DFT results

## AlBNP (No. 156), +2% biaxial strain in the (0001) plane, other dimensions held
DFT-PBE results
mean distance to the nearest neighbour: 1.795 Å
shortest distance from P to its first shell of neighbours: 2.015 Å
longest distance from P to its first shell of neighbours: 2.015 Å

## Al<sub>2</sub>PSb (No. 160), at 8 GPa
DFT-PBE results
remark: doubtful: the gap is so narrow that the bands may be inverted
mean electron mass: 0.33 electron masses

## CdAs2O6 (P-31m), -0.75% biaxial strain in the (0001) plane
DFT-PBEsol results
lattice constant a: 4.843 Å
lattice constant c: 4.922 Å
density: 5.949 g/cm³
mean distance to the nearest neighbour: 1.896 Å
shortest distance from O to its first shell of neighbours: 1.844 Å
longest distance from O to its first shell of neighbours: 1.844 Å
experiment: unstrained CdAs2O6 (P-31m): a = 4.827, c = 4.866 Å (293 K, diffraction)

## HfSnSiGeO<sub>8</sub> (No. 119)
MACE-MPA-0 (machine-learned potential) results
energy of formation: -2.50 eV per atom